Computed values

[hybrid DFT (HSE06)] Cs2HgGeCl6 (Fm-3m) (remark: without LO-TO splitting): highest optical phonon frequency at Γ = 243 cm^-1
[DFT (r2SCAN)] NbRhAl2 (P4/mmm) (remark: without LO-TO splitting): highest optical phonon frequency at Γ = 382 cm^-1
[MACE-MPA-0 (machine-learned potential)] KLiO2Pd (C2/m) (remark: without LO-TO splitting): highest optical phonon frequency at Γ = 523 cm^-1
[DFT (r2SCAN)] Ba4N2HCl (R-3m), on the lattice of Sr4N2HCl (remark: without LO-TO splitting): highest optical phonon frequency at Γ = 947 cm^-1
[SevenNet-l3i5 (machine-learned potential)] KAu2PSe4 (I222), at 1.5 GPa (remark: doubtful: it relaxed to a cell whose proportions differ from the given one's by over 8%; without LO-TO splitting): highest optical phonon frequency at Γ = 341 cm^-1
[DFT-PBEsol] CdMgO3Zn (P1) (remark: without LO-TO splitting): highest optical phonon frequency at Γ = 538 cm^-1
[HISS] B4Nb3 (Immm) (remark: without LO-TO splitting): highest optical phonon frequency at Γ = 789 cm^-1
[DFT-PBEsol] copper germanium sulphide (Imm2), under uniaxial strain of -2.25% in the [010] direction, other dimensions fixed (remark: without LO-TO splitting): highest optical phonon frequency at Γ = 403 cm^-1
[DFT-PBEsol] α-IrV, -1.2% uniaxial deformation along [010] (remark: without LO-TO splitting): highest optical phonon frequency at Γ = 330 cm^-1
[DFT-PBEsol] As4Ba3Mg2 (C2/m), under 1.5 GPa pressure (remark: without LO-TO splitting): highest optical phonon frequency at Γ = 274 cm^-1
[DFT-PBEsol] Pb2SSe2Sn2Te (Cm), biaxial ε∥ = +3%, (001) plane (remark: doubtful: differences from other cells or methods may come from unequal k-meshes, smearings or other settings; without LO-TO splitting): highest optical phonon frequency at Γ = 168 cm^-1
[DFT (r2SCAN)] magnesium monosulfide (P63mc) (remark: without LO-TO splitting): highest optical phonon frequency at Γ = 421 cm^-1; vs measured: MgS (Fm-3m): highest zone-centre phonon = 240 cm⁻¹ (infrared spectroscopy)